Crystal & Symmetry & System & experimental value & Theory & Remark & Result \\
\hline
Mo2CrMn & #225 & - & - & hybrid DFT (HSE06) & - & density of states within about 0.2 eV of the Fermi level 0.576 states/eV per atom; mean Fermi velocity 4.218 10⁵ m/s; shear modulus (Hill average) 137.1 GPa; Young's modulus (Hill average) 354.6 GPa; elastic constant C11 482.0 GPa; elastic constant C12 187.4 GPa \\
TiMoCo6 & #187 & - & - & EAM (force field) & - & volume 12.4 Å³/atom \\
CuHg2InS4 & #8 & under biaxial strain of -3.6% in the (100) plane & - & DFT (r2SCAN) & - & lattice constant a 15.35 Å; lattice constant b 3.893 Å; lattice constant c 6.709 Å; density 6.520 g/cm³; mean distance to the nearest neighbour 2.375 Å; shortest distance from S to its first shell of neighbours 2.257 Å \\
HfWSnS6 & Cm & - & - & rev-vdW-DF2 & - & formation energy -0.91 eV/atom \\
In5NSb4 & #160 & - & - & AM05 & - & density of states within about 0.2 eV of the Fermi level 0.175 states/eV per atom \\
La3FeO6 & Cmc21 & spins alternating (001) planes & - & LAK & doubtful: it includes the strain energy of another functional's geometry & energy relative to the ferromagnetic start 8.20 meV per Fe atom \\
CaFeSi2 & #63 & - & - & PBEsol+DMFT & - & largest lasting moment of a d shell in the paramagnet 0.556 μB; largest instantaneous moment of a d shell 1.721 μB; mass enhancement of the quasiparticles 1.530 \\
delta-AuSn & #194 & under biaxial strain of +1% in the (0001) plane & unstrained AuSn (P63/mmc): volume = 22.35 Å³/atom (diffraction) & LAK & - & volume 25.5 Å³/atom \\
C15 ZrCo2 & Fd-3m & +1% biaxial strain in the (001) plane & unstrained ZrCo2 (Fd-3m): volume = 13.89 Å³/atom (diffraction) & MACE-MPA-0 (machine-learned potential) & - & volume 14.0 Å³/atom \\
SrPtAl & P213 & - & - & BEEF-vdW & - & formation energy -0.84 eV/atom \\
ScAgSe2 & #164 & under biaxial strain of +1.5% in the (10-10) plane & - & AM05 & - & hole mass (harmonic mean over directions) 0.257 m_e; energy relative to the unstrained cell 3.225 meV/atom; mean in-plane stress, positive in tension 1.609 GPa \\
Mo3Co3Cu & #160 & pressurized to 8 GPa & - & PBEsol+DMFT & - & largest lasting moment of a d shell in the paramagnet 0.388 μB; largest instantaneous moment of a d shell 1.748 μB; mass enhancement of the quasiparticles 1.510 \\
Ba2Mn2Rh2As3P & #5 & pressurized to 4.5 GPa & - & DFT (r2SCAN) & - & lattice constant a 5.648 Å; lattice constant b 12.18 Å; lattice constant c 5.652 Å; density 7.230 g/cm³; mean distance to the nearest neighbour 2.501 Å; shortest distance from Rh to its first shell of neighbours 2.250 Å \\
CdHgZn2S4 & Ama2 & - & - & PBE0-1/3 & - & calculated band gap 3.31 eV \\
Li4SnSiS6 & #8 & - & - & DFT (r2SCAN) & - & volume 20.7 Å³/atom \\
W2Pt2S6TeSe & #8 & - & - & mTASK & - & density of states within about 0.4 eV of the Fermi level 0.265 states/eV per atom \\
TaSnSi6C4Ge4 & #38 & - & - & DFT (LDA) & doubtful: it includes the strain energy of another functional's geometry & formation energy 0.33 eV/atom \\
Cr2Ni2AgAu3 & Fmmm & - & - & DFT (r2SCAN) & - & magnetic moment 1.06 μB/atom \\
NbWMo2Te8 & #25 & - & - & MS0 & - & density of states within about 0.4 eV of the Fermi level 0.357 states/eV per atom \\
HfTa2AlC4 & P1 & P1 order with 50% unlike pairs & - & optB88-vdW & doubtful: it includes the strain energy of another functional's geometry & formation energy -0.61 eV/atom \\
TaPtS2Se2 & #6 & - & - & rev-vdW-DF2 & - & density of states within about 0.2 eV of the Fermi level 0.524 states/eV per atom \\
Hf6ScGaN & #216 & - & - & PET-OMat-S (machine-learned potential) & - & longitudinal speed of sound in a polycrystal 4.077 km/s; transverse speed of sound in a polycrystal 2.157 km/s; elastic Debye temperature 266.7 K \\
KTlZn2P2 & #164 & - & - & DFT (PBEsol) & doubtful & mean electronic relative permittivity 11.73; long-wavelength refractive index (mean over directions) 3.425 \\
Pd2Co3Pt2Ni & I-4m2 & on the lattice of Fe2Co3Pt2Ni & - & DFT (r2SCAN) & - & magnetic moment 1.04 μB/atom \\